crystal & space group & system & functional & volume per atom [Å³ per atom] & measured \\
\hline
hafnium silicate & F-43m, cubic & -2.4% [110] uniaxial strain & AM05 & 23.0 & unstrained HfSiO4 (I41/amd): volume = 10.73 Å³/atom (diffraction) \\
Hf$_2$Ni$_2$Au & P4/mbm, tetragonal & -1% (100) biaxial strain & PET-OMat-S (machine-learned potential) & 16.0 & - \\
Nb$_5$Ir & Cmmm, orthorhombic & - & MS-B86bl & 17.0 & - \\
sodium antimony disulfide & P4/mmm, tetragonal & - & SevenNet-0 (machine-learned potential) & 21.8 & NaSbS2 (P-1): volume = 23.95 Å³/atom (diffraction) \\
ordered Ta$_{0.2}$Nb$_{0.8}$Ru & P2/m, monoclinic & - & r2SCAN & 15.8 & - \\
Cu7Tl & Fm-3m & - & r2SCAN-L & 13.3 & - \\
Al3Se4 & R-3m & - & rev-vdW-DF2 & 21.3 & - \\
HfZrPt$_{12}$In$_2$ & I4/mmm, tetragonal & - & MACE-MPA-0 (machine-learned potential) & 16.6 & - \\